DFT results

AuPbO2 (P6_3/mmc, hexagonal) by DFT (PBE) -> a-axis lattice constant 3.765 Å, length of lattice vector c 12.42 Å, theoretical density 9.502 g cm⁻³, ⟨dNN⟩ 2.101 Å
ordered In0.75Ga0.25P (Cm, monoclinic), -1% uniaxial strain along [001] by DFT (r2SCAN) -> a-axis lattice constant 15.17 Å, unit-cell edge length b 4.098 Å, length of lattice vector c 7.009 Å, theoretical density 4.619 g cm⁻³, ⟨dNN⟩ 2.456 Å, shortest bond length from In to its first coordination sphere 2.504 Å
MgLaLuO4 (I4mm, tetragonal) by DFT (PBEsol) -> a-axis lattice constant 3.808 Å, length of lattice vector c 11.97 Å, theoretical density 7.694 g cm⁻³, ⟨dNN⟩ 2.045 Å
CrMn2Ni3P3 (Amm2, orthorhombic) by DFT (PBEsol) -> a-axis lattice constant 3.438 Å, unit-cell edge length b 9.919 Å, length of lattice vector c 5.830 Å, theoretical density 7.197 g cm⁻³, ⟨dNN⟩ 2.230 Å, shortest bond length from Mn to its first coordination sphere 2.308 Å
Zn2STe (P3m1), -0.75% biaxial strain in the (11-20) plane by DFT (PBEsol) -> a-axis lattice constant 4.022 Å, length of lattice vector c 6.596 Å, theoretical density 5.184 g cm⁻³, ⟨dNN⟩ 2.392 Å, shortest bond length from Zn to its first coordination sphere 2.305 Å, longest Zn–neighbour distance in the first coordination sphere 2.616 Å
ordered Mg0.5Zn0.5Se (Cm, monoclinic) by DFT (PBEsol) -> a-axis lattice constant 15.10 Å, unit-cell edge length b 4.086 Å, length of lattice vector c 7.109 Å, theoretical density 4.240 g cm⁻³, ⟨dNN⟩ 2.475 Å, conventional-cell β 117.8 degrees
GdB12 (gadolinium dodecaboride) (Fm-3m, cubic) by DFT (PBEsol) -> a-axis lattice constant 7.474 Å, theoretical density 4.566 g cm⁻³, ⟨dNN⟩ 1.800 Å, shortest bond length from B to its first coordination sphere 1.718 Å, longest B–neighbour distance in the first coordination sphere 1.783 Å; vs experimental value: a = 7.524 Å, density = 4.475 g/cm³ (cubic)
AsPSe3 (C2/m, monoclinic) by PBE+D3(BJ) -> a-axis lattice constant 13.22 Å, unit-cell edge length b 3.656 Å, length of lattice vector c 9.028 Å, theoretical density 5.234 g cm⁻³, ⟨dNN⟩ 2.467 Å, conventional-cell β 94.67 degrees
rock salt cerium monoxide by DFT (PBEsol) -> a-axis lattice constant 4.914 Å, theoretical density 8.740 g cm⁻³, ⟨dNN⟩ 2.457 Å; vs experimental value: a = 5.089 Å (powder), density = 7.9 g/cm³
MnFeCo2Ni4 (Pmm2, orthorhombic), +1.2% uniaxial strain along [001] by DFT (PBEsol) -> a-axis lattice constant 3.479 Å, unit-cell edge length b 3.487 Å, length of lattice vector c 7.064 Å, theoretical density 8.980 g cm⁻³, ⟨dNN⟩ 2.455 Å, shortest bond length from Fe to its first coordination sphere 2.438 Å
Ca2TiVO6 (P4/mmm, tetragonal) by DFT (PBEsol) -> a-axis lattice constant 3.796 Å, length of lattice vector c 7.614 Å, theoretical density 4.161 g cm⁻³, ⟨dNN⟩ 2.048 Å, shortest bond length from Ti to its first coordination sphere 1.898 Å, longest Ti–neighbour distance in the first coordination sphere 1.932 Å
ordered Na0.75Li0.25S (P-6m2, hexagonal), -2% uniaxial strain along [0001] by DFT (PBEsol) -> a-axis lattice constant 4.330 Å, length of lattice vector c 9.966 Å, theoretical density 2.095 g cm⁻³, ⟨dNN⟩ 2.469 Å, shortest bond length from Li to its first coordination sphere 2.717 Å, longest Li–neighbour distance in the first coordination sphere 2.717 Å
KNaFeF4 (I4mm, tetragonal), -2% uniaxial strain along [001] by DFT (PBEsol) -> a-axis lattice constant 4.156 Å, length of lattice vector c 11.85 Å, theoretical density 3.146 g cm⁻³, ⟨dNN⟩ 2.098 Å, shortest bond length from K to its first coordination sphere 2.392 Å, longest K–neighbour distance in the first coordination sphere 2.961 Å
CdZrCSe (P3m1), -1% uniaxial strain along [0001] by DFT (PBE) -> a-axis lattice constant 4.030 Å, length of lattice vector c 6.525 Å, theoretical density 5.331 g cm⁻³, ⟨dNN⟩ 2.229 Å, shortest bond length from Cd to its first coordination sphere 2.349 Å, longest Cd–neighbour distance in the first coordination sphere 2.349 Å
Al2PAs (R3m), -2.4% biaxial strain in the (0001) plane by DFT (PBE) -> a-axis lattice constant 3.876 Å, length of lattice vector c 19.71 Å, theoretical density 3.106 g cm⁻³, ⟨dNN⟩ 2.388 Å, shortest bond length from As to its first coordination sphere 2.419 Å, longest As–neighbour distance in the first coordination sphere 2.471 Å
In6Cr2PtO8 (R-3m) by PBE+U -> a-axis lattice constant 7.193 Å, length of lattice vector c 17.92 Å
HfNiSi4 (Amm2, orthorhombic), at 4 GPa by DFT (PBE) -> a-axis lattice constant 3.645 Å, unit-cell edge length b 3.590 Å, length of lattice vector c 12.96 Å, theoretical density 6.845 g cm⁻³, ⟨dNN⟩ 2.482 Å, mean distance between the hafnium site and the 10 closest atoms 2.756 Å
TiWO4 (I-4m2, tetragonal), -2.25% biaxial strain in the (001) plane by DFT (r2SCAN) -> a-axis lattice constant 3.813 Å, length of lattice vector c 8.696 Å, theoretical density 7.765 g cm⁻³, ⟨dNN⟩ 1.909 Å, shortest bond length from O to its first coordination sphere 1.907 Å, longest O–neighbour distance in the first coordination sphere 2.125 Å
NiCu3 (R-3m, rhombohedral) by DFT (PBE) -> a-axis lattice constant 2.534 Å, length of lattice vector c 24.97 Å, theoretical density 8.944 g cm⁻³, ⟨dNN⟩ 2.523 Å
SnSiO4 (Pnc2) by DFT (PBE) -> a-axis lattice constant 4.805 Å, unit-cell edge length b 4.562 Å, length of lattice vector c 5.664 Å, theoretical density 5.638 g cm⁻³, ⟨dNN⟩ 1.772 Å, shortest bond length from Sn to its first coordination sphere 2.039 Å
ordered Cd0.2Mg0.8O (I-4m2, tetragonal), -0.8% biaxial strain in the (001) plane by DFT (PBEsol) -> a-axis lattice constant 3.272 Å, length of lattice vector c 23.66 Å, theoretical density 3.797 g cm⁻³, ⟨dNN⟩ 1.998 Å, shortest bond length from Cd to its first coordination sphere 2.186 Å, longest Cd–neighbour distance in the first coordination sphere 2.186 Å
Ni7Au (P4/mmm, tetragonal), -3% biaxial strain in the (001) plane by DFT (PBE) -> a-axis lattice constant 5.003 Å, length of lattice vector c 3.689 Å, theoretical density 10.93 g cm⁻³, ⟨dNN⟩ 2.452 Å, shortest bond length from Ni to its first coordination sphere 2.402 Å, longest Ni–neighbour distance in the first coordination sphere 2.605 Å
Cu2CdSnO4 (C2/m, monoclinic) by DFT (PBEsol) -> a-axis lattice constant 11.76 Å, unit-cell edge length b 3.258 Å, length of lattice vector c 5.913 Å, theoretical density 6.293 g cm⁻³, ⟨dNN⟩ 1.912 Å, conventional-cell β 100.5 degrees
β-iron monoboride (Pnma, orthorhombic), -0.8% biaxial strain in the (001) plane by DFT (PBEsol) -> a-axis lattice constant 5.314 Å, unit-cell edge length b 2.915 Å, length of lattice vector c 3.995 Å, theoretical density 7.153 g cm⁻³, ⟨dNN⟩ 1.948 Å, shortest bond length from B to its first coordination sphere 1.784 Å; vs experimental value: FeB (Pnma): a = 5.51, b = 2.95, c = 4.06 Å (powder, room-temperature XRD, on the paper's own axes); unstrained FeB (Pnma): density = 6.75 g/cm³
Li2PdO2 (Immm, orthorhombic) by DFT (PBE) -> a-axis lattice constant 3.025 Å, unit-cell edge length b 3.796 Å, length of lattice vector c 9.255 Å, theoretical density 4.760 g cm⁻³, ⟨dNN⟩ 1.971 Å; vs experimental value: a = 2.975, b = 3.74, c = 9.354 Å (diffraction, on the paper's own axes), density = 4.85 g/cm³ (Li2CuO2 type, single crystal, X-ray density, single-crystal X-ray diffraction)
MnSO4 (manganese(II) sulfate) (F-43m, cubic), at 1.5 GPa by DFT (r2SCAN) -> a-axis lattice constant 7.945 Å, theoretical density 2.000 g cm⁻³, ⟨dNN⟩ 1.547 Å, mean distance between the manganese site and the 4 closest atoms 1.980 Å; vs experimental value: MnSO4 (α, Cmcm) at ambient pressure: density = 3.46 g/cm³ (X-ray density, from lattice constants)
Co5Pd3Si2Ge2 (Pmm2, orthorhombic) by DFT (PBE) -> a-axis lattice constant 3.966 Å, unit-cell edge length b 5.258 Å, length of lattice vector c 7.270 Å, theoretical density 8.931 g cm⁻³, ⟨dNN⟩ 2.375 Å, shortest bond length from Co to its first coordination sphere 2.217 Å
HfWO4 (Pc, monoclinic), -1.5% biaxial strain in the (100) plane by DFT (PBE) -> a-axis lattice constant 5.282 Å, unit-cell edge length b 4.855 Å, length of lattice vector c 5.435 Å, theoretical density 10.27 g cm⁻³, ⟨dNN⟩ 1.990 Å, shortest bond length from Hf to its first coordination sphere 2.026 Å
InGaAlP3 (P3m1, trigonal) by DFT (PBEsol) -> a-axis lattice constant 3.952 Å, length of lattice vector c 9.725 Å, theoretical density 3.843 g cm⁻³, ⟨dNN⟩ 2.387 Å, shortest bond length from Al to its first coordination sphere 2.352 Å, longest Al–neighbour distance in the first coordination sphere 2.399 Å
ordered Hg0.8Zn0.2Te (I-4m2, tetragonal) by DFT (PBE) -> a-axis lattice constant 4.646 Å, length of lattice vector c 32.84 Å, theoretical density 7.054 g cm⁻³, ⟨dNN⟩ 2.830 Å, shortest bond length from Zn to its first coordination sphere 2.726 Å, longest Zn–neighbour distance in the first coordination sphere 2.726 Å
RhGe (rhodium germanide) (Pm-3m, cubic) by DFT (PBE) -> a-axis lattice constant 3.083 Å, theoretical density 9.949 g cm⁻³, ⟨dNN⟩ 2.670 Å, shortest bond length from Rh to its first coordination sphere 2.670 Å, longest Rh–neighbour distance in the first coordination sphere 2.670 Å; vs experimental value: RhGe (Pnma): density = 9.7 g/cm³ (calculated from X-ray cell)
CaEuHg (Pnma, orthorhombic) by PBE+U -> a-axis lattice constant 8.121 Å, unit-cell edge length b 5.140 Å, length of lattice vector c 9.898 Å